First-principles data

Compound  Symmetry  System  measured  Theory  Result
Sc5Ge3  P63/mcm  -  -  DFT-r2SCAN  spin polarization of the current (negative for minority spin) 0.0 %; ħω_p (minimum over directions) 1.69 eV; ωp (maximum over directions) 1.72 eV; resistivity–MFP product 35.8 10⁻¹⁶ Ω m²; best-axis resistivity scaling figure of merit ρ0 × λ 29.7 10⁻¹⁶ Ω m²; ρλ figure of merit along the least favorable axis 39.8 10⁻¹⁶ Ω m²
Ba3Ce2O7  Cmc21  -  -  DFT-r2SCAN  largest squared coupling factor of the longitudinal thickness mode 0.4 %; highest longitudinal piezoelectric charge constant 4.8 pC/N; maximum longitudinal piezoelectric constant e33 0.39 C m⁻²; maximum e31,f 0.55 C m⁻²; maximum longitudinal piezoelectric voltage coefficient 16.7 mV m/N; maximum energy harvesting figure of merit e31,f²/ε 1.0 GPa
Hg2AsCl  P2/m  -  -  r2SCAN+D4  effective mass of electrons 0.10 m₀
Ba4Hf3PoO12  I4/m  temperature: 300, carriers: holes, doping: 19  -  DFT-r2SCAN  hole deformation potential 2.8 eV; ε∞ used in AMSET 4.6; static dielectric constant used in AMSET 43.1; polar phonon effective energy ħω_eff 64 meV; longitudinal elastic modulus (AMSET input) 275 GPa
Ti2Ga  I4/mcm  -  Ti2Ga (P63/mmc): formation enthalpy = -117 kJ/mol, or -0.404 eV per atom (give or take 0.015, by high-temperature direct synthesis calorimetry)  DFT-r2SCAN  ΔHf -0.37 eV per atom
NiAs-type CoSb  P63/mmc  -  density = 8.8 g/cm³ (hexagonal, 298 K)  r2SCAN+rVV10  mass per unit volume 9.18 g cm⁻³; E_coh per atom 3.94 eV per atom; N(EF) 0.59 per eV per atom
Sr2GaSbO6  I4/m  -  -  a calculation of effective masses (r2SCAN on HSE06's structure, without spin-orbit coupling)  average hole effective mass 1.75 m₀; DOS effective mass of electrons mde 0.30 m₀; electron effective mass in the lightest direction 0.28 m₀; largest principal value of the conduction-band effective mass tensor 0.32 m₀; vertical energy gap from the conduction band edge to the next band up 3.88 eV; m*_DOS,h 6.94 m₀
GeB2O3(OH)2  Cm  -  -  G0W0 with spin-orbit coupling  theoretical Eg 7.31 eV
TlInSe2  Pmmn  -  TlInSe2 (tetragonal, I4/mcm): density = 7.18 g/cm³ (single crystal, 293 K)  r2SCAN+rVV10  mass per unit volume 7.41 g cm⁻³; E_coh per atom 3.24 eV per atom
Ti2Ta4ZnGe  P4/mmm  -  -  DFT-r2SCAN  net magnetization 0.00 μB/atom
scheelite-type ThGeO4  -  -  -  DFT-HSE06  theoretical Eg 6.12 eV
NaAu4Hg  F-43m  -  -  DFT-PBEsol  ω_log 5.2 meV; clean-limit London penetration depth 54 nm; ξ_clean 5251 nm; twice the first moment of the Eliashberg function α²F(ω) 21 meV²
Tl2PbP4O12  I-4  -  -  DFT-HSE06  theoretical lowest direct bandgap 5.53 eV
Ca2ScP2F  P-3m1  -  -  GW (G₀W₀@r2SCAN)  theoretical Eg 1.25 eV
Ti2Os3Sb2  R3m  -  -  DFT-r2SCAN  V/N 17.1 Å³/atom
Sb2Te3  P-3m1  -  Sb2Te3 (tetradymite, R-3m): band gap = 0.3 eV (298 K)  optB86b-vdW  theoretical Eg 0.18 eV
ZnB2O4  C2  -  -  r2SCAN+rVV10  net magnetization 0.00 μB/atom
LiSn  I213  -  LiSn (ζ): formation enthalpy = -70.2 kJ/mol  DFT-r2SCAN  ΔHf -0.32 eV per atom
Hg2Si2O5  C2  -  -  DFT-r2SCAN  mass per unit volume 5.94 g cm⁻³; formation energy with respect to competing phases 43 meV/atom; E_coh per atom 4.80 eV per atom
KCaI3  Pnma  -  -  r2SCAN+rVV10  DOS effective mass of electrons mde 1.09 m₀; electron effective mass in the lightest direction 0.40 m₀; largest principal value of the conduction-band effective mass tensor 4.88 m₀; vertical energy gap from the conduction band edge to the next band up 0.08 eV; m*_DOS,h 1.71 m₀; mh* along the lightest direction 0.77 m₀
PbSn(AsO4)2  C2/m  -  -  DFT-r2SCAN  mass per unit volume 5.77 g cm⁻³; formation energy with respect to competing phases 9 meV/atom; E_coh per atom 4.38 eV per atom
KGaO2  Pna21  temperature: 300  -  Boltzmann equation in r2SCAN  r²SCAN-calculated mean κph at 300 K 1.87 W m⁻¹ K⁻¹; lattice contribution to the thermal conductivity along the least conducting axis at 300 K, calculated by solving the BTE with the r²SCAN functional 1.48 W m⁻¹ K⁻¹; κph anisotropy ratio (max/min, 300 K, r2SCAN-BTE) 1.61; mean fractional phonon linewidth at T = 300 K from r²SCAN Boltzmann transport calculations 5.6 %; fraction of the phonon thermal conductivity carried by interband tunneling at 300 K (r2SCAN BTE) 30 %
Ca3SbAs  R-3  -  -  r2SCAN+rVV10 with independent particles and r2SCAN+rVV10's gap  independent-particle electronic dielectric constant 7.71; polarization-dependent absorption edge shift 0.28 eV
CaCd(SeCN)4  C2  -  -  DFT-r2SCAN  mass per unit volume 3.20 g cm⁻³; formation energy with respect to competing phases 318 meV/atom; E_coh per atom 4.62 eV per atom